Computed values

crystal	symmetry	case	theory	remark	calculated direct gap E_g^dir [eV]	experimental value
Li(H2SeO3)(HSeO3)	Pc, #7	-	hybrid DFT (HSE06)	-	6.05	optical gap = 4.9 eV (single crystal, 298 K, approximate value, optical absorption edge)
SrTa2O6	Pnma, #62	-	vdW-DF3-opt2	-	3.36	band gap = 4.4 eV (orthorhombic)
BaMnF4	Cmc2_1, #36	-	hybrid DFT (HSE06)	-	5.24	-
antifluorite K2Te	-	-	hybrid DFT (HSE06)	-	2.95	-
BaHo2ZnO5	Pnma	-	r2SCAN+rVV10	4f levels left out	3.60	-
marcasite-type RuP2	-	on the r2SCAN structure	HISS	-	2.16	-
NaSmP2S6	P2_1/c, #14	-	B3LYP	4f levels left out	4.05	-
Cs2Hg3I8	Cm, #8	on the r2SCAN+rVV10 structure	LC-ωPBE	-	7.30	-
inverse spinel MgFe2O4	Imma, #74	-	r2SCAN0	-	4.61	-
KLuW2O8	C2/c, #15	-	HSE06+D3	-	5.17	-
Na2ZnGe2Se6	I4/mcm	-	HSE06+D3	-	2.33	-
rhombohedral CsGeBr3	R3m	on the r2SCAN+rVV10 structure	LAK	-	1.36	-
RbSn2Br5	I4/mcm, #140	on the r2SCAN+rVV10 structure	r2SCANh	-	3.33	band gap = 3.08 eV (powder, diffuse reflectance)
BaGa4Se7	Pc, #7	-	PBE+D3	-	1.62	band gap = 2.73 eV
CsHoZnTe3	Cmcm	on the r2SCAN+rVV10 structure	DD-r2SCANH	4f levels left out	2.55	band gap = 2.12 eV (approximate value)
Ba3Bi2TeO9	P-3c1, #165	on the r2SCAN structure	HSE06 with spin-orbit coupling	-	2.38	-